GeSi5N8 [Pm], +1.5% biaxial strain in the (001) plane by HSE06@PBE → theoretical energy band gap 5.32 eV
monoclinic ordered Sn₀.₅Si₁.₅GeC [Cm, no. 8], -1% uniaxial deformation along [001] by PBEsol → a-axis length 11.93 Å, unit-cell edge length b 3.592 Å, lattice constant c 6.250 Å, D_calc 4.675 g/cm³, avg. NN distance r_NN 2.066 Å, minimum first-shell distance around C 1.868 Å
Hf₂ZrSe₆ (hafnium zirconium selenide), ultrathin sheet by PBE0@PBE → theoretical E_g (direct) 2.947 eV
orthorhombic HfSiO₄ (hafnium silicate) [Cmmm, no. 65], under 1.5 GPa pressure by PBE0@PBE → theoretical energy band gap 4.52 eV [experiment: HfSiO4 (amorphous) at ambient pressure: band gap 6.0 eV]
trigonal Sn₂PtS₆ (tin platinum sulfide) [P-3m1, no. 164] by LDA → elastic constant C33 35.23 GPa, elastic constant C44 20.24 GPa, Poisson's ratio (Voigt–Reuss–Hill average) 0.250
rhombohedral HfSi₄C₅ [R3m, no. 160] by PET-MAD-S 1.6 (machine-learned potential) → lowest zone-center optical phonon frequency (negative if imaginary) 57.60 cm-1
galena (PbS) [Fm-3m] by PBE → V/N 27.0 A^3/atom [experiment: volume 25.98 Å³/atom (200 K, diffraction)]
tetragonal PbAl₂ZrO₆ (lead aluminum zirconium oxide) [I-42m, no. 121] by PBEsol → theoretical energy band gap 1.93 eV
trigonal ordered Al₀.₅Ga₀.₅N [P3m1, no. 156] by BLYP (remark: without LO-TO splitting) → highest optical phonon frequency at Γ 666 cm-1
hexagonal La₃In intermetallic [P6₃/mmc, no. 194] by PBEsol → V/N 30.8 A^3/atom [experiment: La3In (Pm-3m): volume 32.88 Å³/atom (diffraction)]
cubic CoNi₃Si₈ (cobalt nickel silicide) [Pm-3m, no. 221], (001)-plane biaxial strain: -0.5% by SevenNet-0 (machine-learned potential) → V/N 13.2 A^3/atom
rhombohedral B₄C₂Ge [R3m, no. 160], under 3 GPa pressure by r2SCAN (remark: doubtful) → density of states at the Fermi energy 0.182 states/eV per atom
zinc blende indium phosphide [F-43m, no. 216], under biaxial strain of -4.5% in the (001) plane, other dimensions fixed by Vashishta (force field) → strain energy E_s 58.67 meV per atom, mean in-plane stress σ_∥ (positive = tensile) -9.279 GPa
trigonal TaW₂MoN₄ (tantalum tungsten molybdenum nitride) [P-3m1, no. 164], (0001)-plane biaxial strain: -2.4% by PBEsol → density of electronic states g(E) within roughly 0.2 eV on either side of the Fermi level 0.397 states/eV per atom, strain energy E_s 29.05 meV per atom, mean in-plane stress σ_∥ (positive = tensile) -20.04 GPa
cubic Mn3Ga [Fm-3m] by r2SCAN (remark: not the ground state) → magnetic moment per atom 1.51 μB/atom [experiment: Mn3Ga (cubic D0_3, Fm-3m): saturation moment per atom 0.133 μB (film, 300 K, on V-buffered MgO, possible atomic disorder)]
Si2C3 [I-4m2], +1.2% uniaxial strain along [001] by PBEsol → average electron effective mass 0.36 m0